## CdGeO₂Br₂ (Pmm2), at a pressure of 1.5 GPa
LDA results
mean atomic volume: 17.6 Å3/atom

## WY₆O₁₂ (R3̄)
PBE results
E_f: -3.34 eV/atom
observed: formation enthalpy = -6694 kJ/mol

## Al₆CuCo (P6̄m2)
LDA results
computed VBM–CBM gap: 0.00 eV

## TiBiO₃ (R3m)
revPBE results
near-Fermi-level density of states (DOS, window half-width ≈ 0.2 eV): 0.675 states/eV per atom

## NiCo₃GeSi₃ (R3)
PET-OMat-S (machine-learned potential) results
E_f: -0.46 eV/atom

## MoZrPBr (Pmm2)
LDA results
mean atomic volume: 18.7 Å3/atom

## Al5P3As2 (I-4m2), -1.5% biaxial strain in the (110) plane
PBEsol results
minimum optical phonon frequency ω_min at the Γ point (imaginary modes negative): 78.07 cm⁻¹
orientationally averaged electronic relative permittivity ε_r,∞: 8.732
static refractive index n(0) averaged over directions: 2.955

## GaB₂N₂P (P3m1), at a pressure of 12 GPa
PBEsol results
average electron effective mass: 0.41 m_e

## ilmenite-type magnesium metagermanate, at a pressure of 2.5 GPa
PBEsol results
hole eff. mass (directional harmonic avg.): 1.960 m_e

## AlN (Fm-3m)
PBEsol results
K_0: 263 GPa
observed: bulk modulus = 221 GPa (rock-salt, high-pressure phase, zero-pressure value, energy-dispersive XRD)

## Sn (Pm-3m)
LDA results
remark: doubtful
near-Fermi-level density of states (DOS, window half-width ≈ 0.2 eV): 0.552 states/eV per atom

## rock salt indium nitride, under +2.25% shear between [110] and [001]
WC results
density of states at the Fermi level: 0.005 states/eV per atom

## CrZr₂N (P6₃/mmc)
PBE results
remark: doubtful: it includes the strain energy of another functional's geometry
E_f: -0.61 eV/atom

## W₃Nb₂ (I4/mmm)
LDA results
near-Fermi-level density of states (DOS, window half-width ≈ 0.2 eV): 0.524 states/eV per atom

## In5Bi3 (I4/mcm), at 2 GPa
PBE results
mean atomic volume: 28.5 Å3/atom

## Na₄SSe (P4/mmm), +2% equibiaxial strain in (001), other strain components zero
LDA results
computed smallest direct gap: 2.008 eV

## antiferrodistortive STO
PBEsol+U results
mean atomic volume: 12.0 Å3/atom
observed: volume = 11.84 Å³/atom (diffraction)

## one-dimensional long-period superstructure PdCu3 (P4/mmm), at 1.5 GPa
PBEsol results
relative volume change: -0.822 %

## beta-HgS (F-43m)
PET-OMat-S (machine-learned potential) results
mean atomic volume: 27.0 Å3/atom
observed: volume = 25.05 Å³/atom (diffraction)

## niobium disulfide, two-dimensional crystal, biaxially strained in plane by +2%
PET-OMat-S (machine-learned potential) results
minimum optical phonon frequency ω_min at the Γ point (imaginary modes negative): 191.3 cm⁻¹

## Lu₂YLaO₆ (Pm), ε_[100] = +2%, uniaxial
r²SCAN results
computed VBM–CBM gap: 4.08 eV

## Bi₄Nb₃Ta (Pmm2)
PBE results
E_f: 0.36 eV/atom

## InGa₃P₃Sb (Pmm2)
PET-OMAD-S (machine-learned potential) results
E_f: -0.24 eV/atom

## Pb4SSe2Te (C2/m), +2% uniaxial strain along [010]
GW (G0W0@PBE) results
remark: doubtful: the step to a band edge, which was taken from another method's bands, may not hold here
computed VBM–CBM gap: 0.56 eV

## niobium(V) oxide (Pmm2), (001)-plane biaxial strain: +1.5%
HSE06@PBE results
computed smallest direct gap: 3.867 eV
observed: unstrained Nb2O5 (orthorhombic, Pbam): band gap = 3.5 eV

## alpha-PbO2-type titanium dioxide, (100)-plane biaxial strain: +2%
LDA results
a-axis length: 4.405 Å
b: 5.555 Å
c-axis length: 4.951 Å
theoretical density: 4.379 g cm⁻³
mean nearest-neighbour (NN) spacing: 1.871 Å
shortest center-to-vertex distance in the O coordination polyhedron: 1.871 Å
observed: TiO2 (Pbcn): a = 4.531, b = 5.501, c = 4.906 Å (powder, on the paper's own axes); unstrained TiO2 (srilankite, Pbcn): density = 4.37 g/cm³

## molybdenum mononitride (P6̄2m)
PBE results
remark: doubtful: it includes the strain energy of another functional's geometry
E_f: -0.22 eV/atom
observed: MoN (phase not stated): formation enthalpy = -17 kcal/mol

## Li2NbBiO6 (R3)
PBEsol results
a-axis length: 5.349 Å
c-axis length: 14.31 Å
theoretical density: 5.786 g cm⁻³
mean nearest-neighbour (NN) spacing: 2.016 Å

## Y3GaN4 (R-3m)
PBEsol results
computed smallest direct gap: 1.290 eV

## NbLiS₂ (P6̄m2), (0001)-plane biaxial strain: -1.5%
PBE results
near-Fermi-level density of states (DOS, window half-width ≈ 0.4 eV): 0.328 states/eV per atom
strain energy per atom: 4.165 meV per atom
average in-plane stress (σ_xx + σ_yy)/2 (tensile > 0): -2.692 GPa

## In₂Cu₉Au (P3m1)
optB88-vdW results
remark: doubtful: it includes the strain energy of another functional's geometry
E_f: 0.19 eV/atom

## WVTaC₃ (Imm2)
MACE-MPA-0 (machine-learned potential) results
minimum optical phonon frequency ω_min at the Γ point (imaginary modes negative): 79.44 cm⁻¹